Simulation summary

Task: estimate the PBEsol result for rhombohedral S (R-3).
Answer: lattice constant a 10.417 Å and lattice constant c 4.386 Å
In experiments on S (R-3), a = 10.818, c = 4.28 Å (rhombohedral, S6 rings, 298 K, X-ray diffraction).

Q: What does MS2 give for Th3Si2 (P4/mbm)?
A: The lattice constant a is 7.763 Å and the lattice constant c is 4.118 Å.
In experiments on it, a = 7.841, c = 4.166 Å (tetragonal).

Task: estimate the r2SCAN result for CeRu2Si2 (I4/mmm).
Answer: lattice constant a 4.201 Å and lattice constant c 9.720 Å
When it is measured, a = 4.197, c = 9.797 Å (body-centred tetragonal ThCr2Si2 type, diffraction).

Task: estimate the BLYP result for CaGa2O4 (Pna21).
Answer: lattice constant a 10.521 Å, lattice constant b 7.952 Å and lattice constant c 9.371 Å
Measurements on it find a = 10.189, b = 7.725, c = 9.032 Å (diffraction, on the paper's own axes).

Task: estimate the revPBE result for KTiO(AsO4) (Pna21).
Answer: lattice constant a 13.466 Å, lattice constant b 6.739 Å and lattice constant c 11.021 Å
In the lab, it shows a = 13.13, b = 6.581, c = 10.781 Å (diffraction, on the paper's own axes).

Q: What does rVV10 give for CaC2-type SrC₂?
A: The lattice constant a is 4.105 Å and the lattice constant c is 6.804 Å.
Measurements on it find a = 4.1, c = 6.68 Å (C11, CaC2 type).

Task: estimate the B3LYP result for LiMgPO4 (Pnma).
Answer: lattice constant a 10.208 Å, lattice constant b 5.937 Å and lattice constant c 4.711 Å
Measurements on it find a = 10.147, b = 5.909, c = 4.692 Å (diffraction, on the paper's own axes).

Q: What does revPBE+D3 give for trigonal MgBr₂ (P3̄m1, no. 164)?
A: The lattice constant a is 3.805 Å and the lattice constant c is 6.193 Å.
When MgBr2 (P-3m1) is measured, a = 3.81, c = 6.26 Å (CdI2 type).

Task: estimate the RPBE result for BaLa2In2S7 (Pbam).
Answer: lattice constant a 11.906 Å, lattice constant b 12.732 Å and lattice constant c 4.133 Å

Q: What does BLYP give for FeB-type ThSi?
A: The lattice constant a is 7.982 Å, the lattice constant b is 4.343 Å and the lattice constant c is 5.990 Å.
As measured, ThSi (Pnma) has a = 7.88, b = 4.15, c = 5.89 Å (diffraction, on the paper's own axes).

Q: What does PBE0 give for corundum-type V₂O₃?
A: The lattice constant a is 5.016 Å and the lattice constant c is 13.857 Å.
In the lab, it shows a = 4.942, c = 14.016 Å (diffraction).

Task: estimate the PBE+D3 result for orthorhombic BaHo₂ZnO₅ (Pnma, no. 62).
Answer: lattice constant a 12.280 Å, lattice constant b 5.689 Å and lattice constant c 7.043 Å
When it is measured, a = 12.342, b = 5.712, c = 7.071 Å (powder X-ray Rietveld refinement, on the paper's own axes).